DFT results

[vdW-DF-cx] Ta2Mo (C2/m, monoclinic): near-Fermi-level density of states (DOS, window half-width ≈ 0.2 eV) = 0.929 states/eV per atom, Fermi velocity averaged over the Fermi surface = 4.944 10⁵ m/s
[HSE06] YAg2Si2 (I4/mmm, tetragonal): near-Fermi-level density of states (DOS, window half-width ≈ 0.2 eV) = 0.173 states/eV per atom, arithmetic mean of the Voigt and Reuss shear moduli = 57.47 GPa, modulus of elasticity (Hill average) = 145.2 GPa, C11 = 162.1 GPa, C12 = 68.89 GPa, C13 = 70.85 GPa
[GGA-PBEsol] M-YTaO4 (C2/c), +3% uniaxial strain along [100], other dimensions held (remark: without LO-TO splitting): highest Γ-point phonon frequency = 787 1/cm [measured: unstrained YTaO4 (C2/c): highest zone-centre phonon 825 cm⁻¹ (powder, Raman at room temperature)]
[PBEsol0] InAl2As3 (Imm2, orthorhombic), at 2 GPa: calculated minimum direct band gap = 2.648 eV